{"compound": "LiMn3S4F2", "space_group": "P-3m1", "system": "under uniaxial strain of +1% in the [11-20] direction", "method": "HSE", "electronic density of states near the Fermi level (within about 0.2 eV) [states/eV per atom]": 0.135, "spin polarisation near the Fermi level [%]": 100, "maximum spin magnetic moment on a single atom [Bohr magnetons]": 4.276}
{"compound": "SrMgGaAl2", "space_group": "Imm2", "method": "GGA-PBEsol", "electronic density of states near the Fermi level (within about 0.2 eV) [states/eV per atom]": 0.273, "modulus of rigidity (Hill average) [GPa]": 40.50, "isotropic Young's modulus in the Voigt–Reuss–Hill (VRH) scheme [GPa]": 96.61, "unscreened plasma energy averaged over polarisation directions [eV]": 4.227, "product of resistivity and electron mean free path, averaged over directions [10⁻¹⁶ Ω m²]": 20.98, "Voigt-Reuss-Hill Poisson ratio ν_VRH": 0.193}
{"compound": "HfTaVSi6", "space_group": "P2", "method": "WC", "electronic density of states near the Fermi level (within about 0.2 eV) [states/eV per atom]": 0.267}
{"compound": "Pb2GeSi", "space_group": "P3m1", "method": "optB88-vdW", "electronic density of states near the Fermi level (within about 0.2 eV) [states/eV per atom]": 0.406}
{"compound": "CaSc3", "space_group": "P-6m2", "method": "HSE", "electronic density of states near the Fermi level (within about 0.2 eV) [states/eV per atom]": 1.026, "⟨v_F⟩ [10⁵ m/s]": 1.976}
{"compound": "Ca2Os2Ge2C", "space_group": "C2/m", "system": "[010], [001] shear strain component = +1.2%", "method": "DFT-LDA", "electronic density of states near the Fermi level (within about 0.2 eV) [states/eV per atom]": 0.347}
{"compound": "Zr6PtSb2", "space_group": "P-62m", "system": "(11-20)-plane biaxial strain: +3.6%, cell clamped out of plane", "method": "r²SCAN", "electronic density of states near the Fermi level (within about 0.2 eV) [states/eV per atom]": 0.700, "strain energy E_s [meV/atom]": 45.39, "average in-plane stress (σ_xx + σ_yy)/2 (tensile > 0) [GPa]": 8.476}
{"compound": "IrCu2Al3", "space_group": "Cmmm", "method": "HSE", "electronic density of states near the Fermi level (within about 0.2 eV) [states/eV per atom]": 0.188}
{"compound": "Sr2Pt2GaGe", "space_group": "P4mm", "method": "optB86b-vdW", "electronic density of states near the Fermi level (within about 0.2 eV) [states/eV per atom]": 0.697}
{"compound": "ZrV2CuN", "space_group": "P4/mmm", "method": "GGA-PBEsol", "electronic density of states near the Fermi level (within about 0.2 eV) [states/eV per atom]": 0.680, "modulus of rigidity (Hill average) [GPa]": 83.23, "isotropic Young's modulus in the Voigt–Reuss–Hill (VRH) scheme [GPa]": 219.6, "C11 [GPa]": 370.2, "C12 [GPa]": 186.8, "C13 [GPa]": 74.05}
{"compound": "YbMn2Sb2", "space_group": "P-3m1", "measured": "ordered moment 3.6 μB (trigonal CaAl2Si2-type, for Mn, neutron diffraction)", "method": "LDA (VWN)", "remark": "not the ground state", "electronic density of states near the Fermi level (within about 0.2 eV) [states/eV per atom]": 1.454, "spin polarisation near the Fermi level [%]": -38.50, "maximum spin magnetic moment on a single atom [Bohr magnetons]": 3.949}
{"compound": "Mo2Si3C5", "space_group": "R3m", "system": "under uniaxial strain of -0.5% in the [0001] direction", "method": "vdW-DF3-opt1", "electronic density of states near the Fermi level (within about 0.2 eV) [states/eV per atom]": 0.343, "strain energy E_s [meV/atom]": 0.398, "uniaxial stress (+ tensile, − compressive) [GPa]": -2.087}
{"compound": "Pd2Au2Al", "space_group": "I4/mmm", "method": "optB88-vdW", "electronic density of states near the Fermi level (within about 0.2 eV) [states/eV per atom]": 0.302}
{"compound": "Pd2Cu2InSn", "space_group": "I4mm", "system": "(110)-plane biaxial strain: +1.6%, cell clamped out of plane", "method": "vdW-DF3-opt2", "electronic density of states near the Fermi level (within about 0.2 eV) [states/eV per atom]": 0.404}
{"compound": "Ba2SnGe", "space_group": "Amm2", "method": "HSEsol", "electronic density of states near the Fermi level (within about 0.2 eV) [states/eV per atom]": 0.269, "⟨v_F⟩ [10⁵ m/s]": 3.067, "modulus of rigidity (Hill average) [GPa]": 20.45, "isotropic Young's modulus in the Voigt–Reuss–Hill (VRH) scheme [GPa]": 51.08, "Voigt-Reuss-Hill Poisson ratio ν_VRH": 0.249, "polycrystalline P-wave velocity [km s⁻¹]": 3.337}
{"compound": "Nb3Mo", "space_group": "Immm", "method": "HSE", "electronic density of states near the Fermi level (within about 0.2 eV) [states/eV per atom]": 0.751, "⟨v_F⟩ [10⁵ m/s]": 5.371, "modulus of rigidity (Hill average) [GPa]": 42.03, "isotropic Young's modulus in the Voigt–Reuss–Hill (VRH) scheme [GPa]": 118.0, "Voigt-Reuss-Hill Poisson ratio ν_VRH": 0.403, "polycrystalline P-wave velocity [km s⁻¹]": 5.348}
{"compound": "Mn5Rh", "space_group": "P-62m", "method": "LAK", "electronic density of states near the Fermi level (within about 0.2 eV) [states/eV per atom]": 1.176}
{"compound": "BaAlSn", "space_group": "P-6m2", "method": "HSE", "electronic density of states near the Fermi level (within about 0.2 eV) [states/eV per atom]": 0.400, "⟨v_F⟩ [10⁵ m/s]": 6.041}
{"compound": "PtAu2Zn", "space_group": "P4/mmm", "system": "with the lattice vectors of NiAu2Zn", "method": "r²SCAN", "electronic density of states near the Fermi level (within about 0.2 eV) [states/eV per atom]": 0.217, "unscreened plasma energy averaged over polarisation directions [eV]": 5.496, "unscreened plasma energy in the basal plane [eV]": 5.987, "Drude ħω_p (c-axis component) [eV]": 4.350, "product of resistivity and electron mean free path, averaged over directions [10⁻¹⁶ Ω m²]": 16.03, "bulk resistivity × MFP, basal plane [10⁻¹⁶ Ω m²]": 13.50}
{"compound": "Zr3Ti3Al2Si", "space_group": "P-62m", "method": "GGA-PBEsol", "electronic density of states near the Fermi level (within about 0.2 eV) [states/eV per atom]": 1.230, "modulus of rigidity (Hill average) [GPa]": 53.23, "isotropic Young's modulus in the Voigt–Reuss–Hill (VRH) scheme [GPa]": 139.5, "C11 [GPa]": 205.2, "C12 [GPa]": 62.70, "C13 [GPa]": 109.8}
{"compound": "CaYAgZn", "space_group": "F-43m", "method": "r²SCAN", "electronic density of states near the Fermi level (within about 0.2 eV) [states/eV per atom]": 0.678, "unscreened plasma energy averaged over polarisation directions [eV]": 4.886, "product of resistivity and electron mean free path, averaged over directions [10⁻¹⁶ Ω m²]": 12.68}
{"compound": "Ti3MoRu2", "space_group": "Cmmm", "method": "r²SCAN", "electronic density of states near the Fermi level (within about 0.2 eV) [states/eV per atom]": 0.747, "unscreened plasma energy averaged over polarisation directions [eV]": 5.960, "product of resistivity and electron mean free path, averaged over directions [10⁻¹⁶ Ω m²]": 7.549}
{"compound": "L12 FeCu3", "space_group": "Pm-3m", "method": "rVV10", "remark": "not the ground state", "electronic density of states near the Fermi level (within about 0.2 eV) [states/eV per atom]": 1.474, "⟨v_F⟩ [10⁵ m/s]": 1.677, "spin polarisation near the Fermi level [%]": -84.46, "modulus of rigidity (Hill average) [GPa]": 23.32, "isotropic Young's modulus in the Voigt–Reuss–Hill (VRH) scheme [GPa]": 66.27, "C11 [GPa]": 160.5}
{"compound": "Ta2RuCN2", "space_group": "Pm", "method": "GGA-PBEsol", "electronic density of states near the Fermi level (within about 0.2 eV) [states/eV per atom]": 0.497, "unscreened plasma energy averaged over polarisation directions [eV]": 2.913, "product of resistivity and electron mean free path, averaged over directions [10⁻¹⁶ Ω m²]": 16.73}